PBE gives RbCd<sub>2</sub>Hg<sub>2</sub>As<sub>3</sub> (P-4m2) a formation energy of -0.07 eV per atom.
PBEsol predicts that Li3Ag (Fm-3m) has a lattice constant a of 6.398 Å, a density of 3.264 g/cm³, a mean distance to the nearest neighbour of 2.770 Å and a shortest distance between two atoms of 2.770 Å. In the lab, it shows a = 6.515 Å (X-ray powder diffraction).
r2SCAN gives the (100) facet of Cd<sub>2</sub>SSe (Pmn2<sub>1</sub>) (6.3 Å film) an electron affinity of 3.98 eV.
PBEsol predicts that the (010) facet of AuCuSn<sub>2</sub> (Pnnm) (7.3 Å film) has a surface energy of 0.80 J/m².
PBEsol gives the (100) facet of YVAl<sub>6</sub> (I4mm) (8.0 Å film) a surface energy of 1.41 J/m².
PBE gives a Cl atom occupying a Se lattice site (ClSe) (next to 2 Hg and 2 Zn) in MgZn<sub>2</sub>HgSe<sub>4</sub> (Pmm2) (1 in 16) a substitution energy of 0.30 eV.
MEAM (force field) predicts that the (001) surface of CoPt (C2/m) (17.7 Å film) has a surface energy of 2.48 J/m².
PBEsol predicts that K<sub>4</sub>ZnAsP (R3m) has a mean electron effective mass of 0.24 electron masses.